GeSi2O6 (Ibam) by TASK -> calculated electronic band gap 7.05 eV
triclinic O7 Pd1 Sm4 (P-1, no. 2) by HSE06 hybrid DFT (remark: 4f levels left out) -> calculated electronic band gap 2.79 eV
orthorhombic Al1 Bi1 Te1 (Pnma, no. 62) by HSE06 hybrid DFT -> calculated electronic band gap 1.50 eV
tetragonal Al2 Ce1 Pd5 (I4/mmm, no. 139) by r2SCAN meta-GGA -> calculated electronic band gap 0.00 eV; vs expt.: band gap 0 eV (ZrNi2Al5 type, a metal, no gap)
monoclinic As2 Ba1 O8 Zr1 (C2/m, no. 12), start: r²SCAN by GW (G0W0 from r²SCAN) -> calculated electronic band gap 6.89 eV
monoclinic Br1 Ho1 Mo1 O4 (C2/m, no. 12) by HSE06 hybrid DFT (remark: 4f levels left out) -> calculated electronic band gap 2.53 eV
trigonal As2 Gd3 Te1 (P-3m1, no. 164) by r²SCAN+rVV10 -> calculated electronic band gap 0.00 eV
Li7MnTa8O24 (C2/m) by HSE06 hybrid DFT -> calculated electronic band gap 0.63 eV
orthorhombic As1 Ba2 Mg1 P1 (Cmc21, no. 36) by HSE06 hybrid DFT -> calculated electronic band gap 1.42 eV
triclinic Mg1 O8 Sb4 (P-1, no. 2) by DD-r²SCANH with spin-orbit coupling -> calculated electronic band gap 3.07 eV
tetragonal Be7 Cd8 Hg1 O16 (I-4, no. 82) by r²SCANh -> calculated electronic band gap 1.95 eV
Ba(N3)2 (P21/m) by HSE06 hybrid DFT -> calculated electronic band gap 5.10 eV
BaLa2ZnS5 (I4/mcm) by HSE06 hybrid DFT -> calculated electronic band gap 2.33 eV
chalcopyrite silver aluminum diselenide by G0W0 with spin-orbit coupling -> calculated electronic band gap 2.60 eV; vs expt.: band gap 2.55 eV
orthorhombic Au1 Er1 Ra1 Se3 (Cmcm, no. 63) by r²SCAN+rVV10 (remark: 4f levels left out) -> calculated electronic band gap 1.54 eV
monoclinic B4 Ga8 O18 (Cm, no. 8) by HSE06 hybrid DFT -> calculated electronic band gap 4.80 eV; vs expt.: B4 Ga8 O18 (C2/m): band gap 4.46 eV (powder, sol-gel synthesis)
monoclinic CdC4N2H10Cl4F6 (C2/c, no. 15) by HSE06 hybrid DFT -> calculated electronic band gap 5.17 eV
cubic Ag1 F24 In7 Si4 (P-43m, no. 215) by PBE0 -> calculated electronic band gap 5.10 eV
Ca4RhZn3 (Pmm2) by r2SCAN meta-GGA -> calculated electronic band gap 0.00 eV
GaAs (gallium(III) arsenide) by r2SCAN meta-GGA -> calculated electronic band gap 0.91 eV; vs expt.: band gap 1.42 eV (zincblende, 298 K)
cubic Ba2 Mn1 O6 Te1 (Fm-3m, no. 225) by HSE06 hybrid DFT -> calculated electronic band gap 2.55 eV
monoclinic La1 Nb7 O12 (P21/c, no. 14) by r2SCAN meta-GGA -> calculated electronic band gap 0.61 eV
monoclinic Be1 Eu1 Gd2 O5 (P21/c, no. 14) by r2SCAN meta-GGA -> calculated electronic band gap 0.88 eV
Ga12Al4AsP15 (R3m) by r²SCANh -> calculated electronic band gap 2.31 eV